With r2SCAN, we obtain for the (211) facet of TiTaRe₂ (Fm3̄m, cubic) a γ_surf of 3.49 J/m². Calculations on LiY₂Mg₂AlB₁₂ (Pnma, orthorhombic) with r2SCAN yield a V/N of 9.9 Å³/atom. With r2SCAN+rVV10, we obtain for the (011̄2) facet of GaAs₃ (R3m, rhombohedral) a γ_surf of 0.42 J/m². With r2SCAN+U, we obtain for Ba₂FeWO₆ (I4/mmm, tetragonal) a ΔHf of -2.68 eV/atom. With phonons alone in PBEsol, with the spins held in order, at 300 K, we obtain for NbMnB₄ (P6/mmm, hexagonal) an intrinsic (phonon-limited) resistivity ρ at 300 K of 15.19 uOhm cm and an electronic mean free path ℓ (300 K, phonon scattering only) of 8.7 nm. Calculations on Ba₂SbBr (Fd3̄m, cubic) (temperature: 300) with r2SCAN+rVV10 yield a lattice contribution to the c-axis thermal conductivity at 300 K from Boltzmann transport theory at the r2SCAN level of 0.99 W/(m K). With r2SCAN, from the optical spectrum, we obtain for Hf₆N₅ (C2/m, monoclinic) a Drude plasma energy ħω_p of 4.05 eV. With r2SCAN, we obtain for CrP (chromium phosphide) (P6̄m2, hexagonal) a magnetization M of 0.00 μ_B/atom. With Eliashberg theory (on r2SCAN's linear response, with PBEsol's spin-orbit correction), we obtain for YAu2Si2 (I4/mmm) (spin-orbit: if heavy) a ξ0 (clean limit, r2SCAN + any SOC correction) of 2230 nm and a r2SCAN λ⟨ω²⟩ with spin-orbit correction where applied of 169 meV². Calculations on Ag3In8Ga (C2) with PBEsol yield a volumetric mass density of 7.97 g/cm³, an energy relative to competing phases of 14 meV/atom and an electronic DOS g(EF) of 0.32 per eV per atom. Calculations on Ca₁₂N (P3̄m1, trigonal) with PBEsol yield a V/N of 35.8 Å³/atom. With r2SCAN+rVV10, we obtain for As₂Te₂Se (P2₁, monoclinic) a V/N of 29.2 Å³/atom. Calculations on PbBi₂MgTi₂O₉ (P3c1, trigonal) with HSE06 yield a V/N of 12.7 Å³/atom. With r2SCAN, we obtain for KB₆ (potassium hexaboride) (Pm3̄m, cubic) a transparency bandwidth above the lowest plasmon energy of 0.97 eV, a width of the hyperbolic energy window of 0.00 eV, a CIELAB chroma C*ab of 71, a L* colour parameter of 45, an a* of 70 and a b* value of 15. With TASK, we obtain for SiP (silicon phosphide) (P6̄2c, hexagonal) a theoretical Eg,dir^TASK − Eg,fund^TASK of 0.17 eV. With PBEsol, we obtain for the (110) facet of ScHfCu₄ (P4/mmm, tetragonal) a work function φ of 4.19 eV. Calculations on RuGe (Pnma) (spin-orbit: if heavy) with r2SCAN with the coupling to phonons yield a Sommerfeld coefficient γ (r2SCAN, SOC-corrected where applicable) of 4.79 mJ/(mol K²). With r2SCAN, we obtain for orthorhombic sodium tantalate (Pnma, orthorhombic) a magnetization M of 0.00 μ_B/atom. With r2SCAN+U, we obtain for the (110) facet of GeWO₄ (P2₁3, cubic) a γ_surf of 0.25 J/m². With r2SCAN+rVV10, we obtain for Cs₂SnTe₃ (P2₁/c, monoclinic) a volumetric mass density of 4.59 g/cm³, an energy relative to competing phases of 12 meV/atom and a cohesive energy of the solid of 2.96 eV/atom. Calculations on RbLaSiO₄ (P2₁2₁2₁, orthorhombic) with r2SCAN yield a V/N of 14.5 Å³/atom. With Meep, on r2SCAN with the gap of HSE06, we obtain for SrTcO₃ (P6₃/mmc, hexagonal) a wire-grid polarisation extinction ratio for 365 nm light of 22.3 dB and a wire-grid transmittance T at λ = 365 nm of 69 %. Calculations on YOs₂Ge₂ (I4/mmm, tetragonal) with PBEsol yield a ΔHf of -0.40 eV/atom. With HSE06, we obtain for CsMoBr₄ (P2/m, monoclinic) a theoretical minimum vertical gap between the valence and conduction bands of 2.63 eV. Calculations on HfZr₂Pd (P4mm, tetragonal) with r2SCAN yield a current spin polarisation (positive for majority spin) of 0.00 %, a min. plasma freq. over all directions of 3.68 eV, a largest principal value of the plasma frequency tensor of 3.95 eV, a resistivity–MFP product of 13.5 10⁻¹⁶ Ω m², a (ρλ)_min (best transport axis) of 13.3 10⁻¹⁶ Ω m² and a resistivity times electron mean free path along the axis where the product is largest of 14.1 10⁻¹⁶ Ω m². With r2SCAN, we obtain for Ba3Bi4O12 (Im-3m) a ρ(300 K) of 48.0 uOhm cm. Calculations on ZnGeN₂ (zinc germanium nitride) (I4̄2d, tetragonal) with HSE06 yield a V/N of 11.3 Å³/atom. Experiment gives ZnGeN2 (Pna21) a volume of 11.40 Å³/atom (diffraction). Calculations on V₃BN (P3̄m1, trigonal) with r2SCAN yield a theoretical band gap Eg of 0.00 eV. With r2SCAN, we obtain for wurtzite magnesium telluride (P6₃mc, hexagonal) a total (electronic + ionic) dielectric constant of 7.3. In experiments on MgTe (P63mc), the static permittivity is 6.1 (β, wurtzite). With r2SCAN+rVV10, we obtain for Ba₂OI₂ (Ibam, orthorhombic) a bulk elastic modulus of 28 GPa. With r2SCAN+D4, we obtain for Bi₄As₄O₁₁S (P1, triclinic) a magnetization M of 0.00 μ_B/atom. With r2SCAN, we obtain for MoReTc2 (P42/mmc) a magnetization M of 0.00 μ_B/atom.